(101)-oriented tetrasodium silicate surface (space group P-1, triclinic) by DFT (r2SCAN) => surface energy 0.60 J/m2
KCaP (space group P4/nmm, tetragonal) by diffusion Monte Carlo on cohesion (with LDA's fixed nodes, against r2SCAN) => correction by diffusion Monte Carlo to the cohesive energy -0.13 eV per atom
(001)-oriented BaMn₂Fe₄O₁₁ surface (space group Cc, monoclinic) by r2SCAN+U (remark: may be polar) => surface energy 1.03 J/m2
AgNbF6 (space group R-3) by r2SCAN+rVV10 => volume 15.0 Å³/atom
double perovskite calcium magnesium tungstate by DFT (r2SCAN) => volume 11.6 Å³/atom; vs measured: volume = 11.60 Å³/atom (293 K, diffraction)
CsN₂ (space group Immm, orthorhombic) by DFT (r2SCAN) => density 3.45 g/cm³, energy above competing phases -47 meV/atom, cohesive energy 3.65 eV/atom, states at Fermi level 0.45 per eV per atom
Cu3Se2 (space group P-421m), reaction: anode_Li by the RPA on a reaction (on r2SCAN's orbitals) => mean voltage with Li down to 0.05 V by the RPA 1.19 V
(021)-oriented Zr₃HgO surface (space group Cmcm, orthorhombic) by DFT (r2SCAN) => surface energy 1.59 J/m2
Ag₂MgGeO₄ (space group I-4, tetragonal) by hybrid DFT (HSE06) => computed least direct gap 2.19 eV
Ruddlesden-Popper Sr3Mo2O7 (space group I4/mmm) by DFT (r2SCAN) => net magnetic moment 0.00 μB/atom
(0001)-oriented ilmenite-type zinc tin trioxide surface by DFT (r2SCAN) => surface energy 0.55 J/m2
Mn₂GeI₆ (space group P-31m, trigonal) by DFT (r2SCAN) => magnetisation μ0M in r2SCAN 0.00 T
Fe₂Al₃ (space group I4/mmm, tetragonal) by DFT (r2SCAN) => formation energy -0.20 eV/atom
Sr₂TeF₂ (space group P-3m1, trigonal) by G0W0 with the Bethe-Salpeter equation (from r2SCAN) => computed optical gap by G0W0 and the Bethe-Salpeter equation 3.17 eV, energy of the lowest direct exciton by G0W0 and the Bethe-Salpeter equation 3.20 eV, computed binding energy of the exciton that the optical gap counts 0.39 eV
Fe6GaAl5 (space group Cmmm) by DFT (r2SCAN) => largest atomic moment 2.49 μB, magnetisation 0.00 T, size of the spin polarisation at Fermi level 0.00 %, lead of parallel spins over the best other order -120.9 meV per magnetic atom
ScMn2B (space group Cmcm), double counting: fixed, bands: pbesol, kelvin: 600 by PBEsol+DMFT at 600 K with a fixed double counting => magnetic ions' share of the states at the poorer edge of the gap by DMFT, taken as 0 if there is no gap or a wide band sets it 0.00 %, mean lasting moment of the Mn atoms by DMFT 1.39 μB
(20-21)-oriented PrRhIn surface (space group P-62m, hexagonal) by DFT (r2SCAN) => surface energy 1.11 J/m2
MnNi₃ (space group I4/mmm, tetragonal) by DFT (r2SCAN) => largest atomic moment 3.53 μB, magnetisation 1.47 T, size of the spin polarisation at Fermi level 66 %, lead of parallel spins over the best other order 14 meV per magnetic atom; vs measured: MnNi3 (Pm-3m): ordered moment = 3.5 μB (for Mn, neutron diffraction); MnNi3 (Cu3Au type, ordered, Pm-3m): saturation magnetisation = 1.11 T (annealed near 400 C, low temperature, approximate)
KTe3O6F (space group R-3) by DFT (r2SCAN) => volume 16.6 Å³/atom; vs measured: volume = 16.26 Å³/atom (diffraction)
Ruddlesden–Popper Sr₃V₂O₇ by r2SCAN+U => density 5.24 g/cm³, energy above competing phases 9 meV/atom
MnP-type rhodium monogermanide by DFT (PBEsol) => formation energy -0.59 eV/atom; vs measured: formation enthalpy = -113.8 kJ/mol, or -0.5897 eV/atom (direct synthesis calorimetry)
LiLaBi₂ (space group P4/nmm, tetragonal) by DFT (r2SCAN) => shear modulus 26 GPa, Young's modulus 66 GPa
MgHg₂Cd₂Te₅ (space group I-4m2, tetragonal) by a photovoltaic cell's simulation (drift-diffusion, with HSE06's gap and AMSET on r2SCAN's bands) => cell efficiency under the lamp 1.25 %, fill factor under the lamp 35 %, short-circuit current per watt under the lamp 441 mA/W, open-circuit voltage under the lamp 0.08 V
aluminium antimonide (space group F-43m, cubic) by the RPA on a second structure type (on r2SCAN's orbitals) => relative energy of the rock-salt form by the RPA 278 meV per atom